DFT results

DFT-r2SCAN predicts that NaY2OF5 (space group P3m1) has a formation energy of -4.00 eV per atom.
r2SCAN+rVV10 predicts that Cd14TiSe16 (space group P-421m) has a formation energy of -0.75 eV per atom.
r2SCAN+rVV10 predicts that HgP2 (space group P63/mmc) has a formation energy of 0.04 eV per atom.
DFT-r2SCAN gives BaSr8CaSi4Se8 (space group Pmn21) a formation energy of -1.81 eV per atom.
DFT-PBEsol predicts that Sc10Zr5Ru10Ag9Ga (space group I4) has a formation energy of -0.51 eV per atom.
r2SCAN+U gives Li4Mg2Mn2Sc3AlO12 (space group C2) a formation energy of -2.96 eV per atom.
r2SCAN+U+rVV10 predicts that Na3Co7O14 (space group Cm) has a formation energy of -1.25 eV per atom.
DFT-r2SCAN gives La2MgNiO6 (space group R-3) a formation energy of -2.83 eV per atom.
r2SCAN+rVV10 gives Ba5In2Ga2Sn4Br2 (space group R-3m) a formation energy of -1.03 eV per atom.
r2SCAN+U predicts that Bi14Mg3Ni5As2O48 (space group P2) has a formation energy of -1.25 eV per atom.
r2SCAN+U predicts that MnTi3O8 (space group P2/m) has a formation energy of -2.92 eV per atom.
HSE06+D3 gives AgCd2InSe4 (space group I-42m) a formation energy of -0.58 eV per atom.
DFT-r2SCAN predicts that LaNb3O6 (space group P63/mcm) has a formation energy of -2.99 eV per atom.
r2SCAN+rVV10 gives Ba4TiBi4 (space group P-421c) a formation energy of -0.84 eV per atom.
DFT-HSE06 gives LiCuAl2S4 (space group P-4m2) a formation energy of -1.19 eV per atom.
DFT-r2SCAN predicts that Ca3Sc4O9 (space group C2/m) has a formation energy of -3.60 eV per atom.
DFT-HSE06 gives CuNb2O6 (copper niobate) (space group C2/c) a formation energy of -2.27 eV per atom.
r2SCAN+U+rVV10 gives CuO (cupric oxide) (space group P21/c) a formation energy of -0.80 eV per atom. Measurements on CuO (tenorite, C2/c) find a formation enthalpy of -157.3 kJ/mol (298 K).
r2SCAN+rVV10 predicts that SrMg2N2 (space group P-3m1) has a formation energy of -0.94 eV per atom.
DFT-r2SCAN gives Mo4NiGe3 (space group I4/mcm) a formation energy of -0.14 eV per atom.
r2SCAN+rVV10 gives chalcopyrite MgSnAs2 a formation energy of -0.40 eV per atom.
r2SCAN+rVV10 predicts that Zr2PS2 (space group R-3m) has a formation energy of -1.68 eV per atom.
DFT-HSE06 predicts that SnGe12Si4 (space group Fd-3m) has a formation energy of 0.07 eV per atom.
r2SCAN+rVV10 predicts that MoAs23Te12Se24 (space group Pm) has a formation energy of -0.10 eV per atom.
DFT-r2SCAN gives NaAgAu2Hf2O6 (space group C2/m) a formation energy of -2.16 eV per atom.
DFT-r2SCAN gives TaIr3Pd2 (space group P-3m1) a formation energy of -0.47 eV per atom.
DFT-r2SCAN predicts that Zr3Si2AsS3 (space group Pmmn) has a formation energy of -1.34 eV per atom.
DFT-r2SCAN predicts that SmPdSn (space group P-62m) has a formation energy of -0.99 eV per atom.
DFT-r2SCAN predicts that Fe2Al3 (space group I4/mmm) (no spin) has a formation energy of -0.18 eV per atom.
DFT-HSE06 predicts that MgGa2SnN4 (space group I-42m) has a formation energy of -0.42 eV per atom.
DFT-r2SCAN gives D024 ZrPd3 a formation energy of -0.85 eV per atom. In the lab, ZrPd3 (P63/mmc) shows a formation enthalpy of -338 kJ/mol, or -0.875 eV per atom.
DFT-r2SCAN gives CdZnSn2O6 (space group R3) a formation energy of -1.67 eV per atom.